DFT results

Within PBE, orthorhombic Ga3InAs2Sb2 (Amm2, no. 38) is found to have a shear modulus (Hill average) of 28.72 GPa, a Young's modulus (Hill average) of 71.88 GPa, a Poisson's ratio (Hill average) of 0.252, a Vickers hardness (empirical estimate) of 4.336 GPa, a longitudinal speed of sound in a polycrystal of 4.059 km/s and a transverse speed of sound in a polycrystal of 2.338 km/s.
A sheet of HfSSe (-0.8% uniaxial strain along the shortest lattice vector) was studied in HSE06, where its calculated smallest direct gap equals 1.358 eV.
monoclinic Sr2SeSO2 (Cc, no. 9) (ε_biax = +2% in the (001) plane) was studied in PET-MAD-S 1.6+D3(BJ) (machine-learned potential), where its volume equals 22 Å³ per atom.
trigonal Cs2NaBr3 (cesium sodium bromide) (P-3m1, no. 164) (same cell size and shape as Cs2NaCl3) was studied in HSE06@PBE, where its calculated band gap equals 5.5 eV.
Within PBE, orthorhombic Al-Ti compound Al2Ti (Immm, no. 71) is found to have a volume of 16 Å³ per atom. Experiment gives Al2Ti (Cmmm) a volume of 16.09 Å³/atom (diffraction).
Within PBE, rhombohedral In2PSb (R3m, no. 160) (remark: doubtful) is found to have a density of states within about 0.2 eV of the Fermi level of 0.059 states/eV per atom.
Within PBE, Ni2TeCS2 (P21) (+0.5% biaxial strain in the (001) plane) is found to have a volume of 16 Å³ per atom.
Within LAK, orthorhombic Ca2TiSnO6 (calcium titanium tin oxide) (Amm2, no. 38) is found to have a calculated smallest direct gap of 3.998 eV.
monoclinic Ga5AlAs6 (gallium aluminum arsenide) (Cm, no. 8) was studied in PET-OMAD-S (machine-learned potential) (remark: without LO-TO splitting), where its highest zone-center phonon frequency equals 358 cm⁻¹.
Within HSE06@PBE, orthorhombic SnHfO4 (tin hafnium oxide) (Pmn21, no. 31) is found to have a calculated smallest direct gap of 4.091 eV.
Within PBE, monoclinic AlIn2PSb2 (C2/m, no. 12) (at a pressure of 6 GPa) is found to have a calculated band gap of 0.0 eV.
Within PBE, trigonal VTi2CN2 (P-3m1, no. 164) (remark: doubtful) is found to have a volume of 9 Å³ per atom.
trigonal ReMo3S4Se4 (P3m1, no. 156) (at a pressure of 4 GPa) was studied in r2SCAN, where its net magnetic moment equals 0.0 μB per atom.
orthorhombic SrCu2O3 (strontium copper oxide) (Cmmm, no. 65) (at a pressure of 1.5 GPa) was studied in PBEsol, where its volume equals 13 Å³ per atom.
B2 cesium bromide was studied in GW (G₀W₀@PBE), where its calculated smallest direct gap equals 6.500 eV. As measured, CsBr (Pm-3m) has a band gap of 7.3 eV.
Within r2SCAN, CrB-type zirconium monosilicide is found to have a density of 5.623 g/cm³, a mean distance to the nearest neighbour of 2.591 Å, a lattice constant a of 3.773 Å, a lattice constant b of 9.945 Å, a lattice constant c of 3.756 Å and a shortest distance from Zr to another atom of 2.744 Å. In the lab, ZrSi (Cmcm) shows a = 3.752, b = 9.9, c = 3.749 Å (powder, Debye-Scherrer X-ray diffraction, on the paper's own axes). In the lab, ZrSi (FeB type, Pnma) shows a density of 5.65 g/cm³ (x-ray).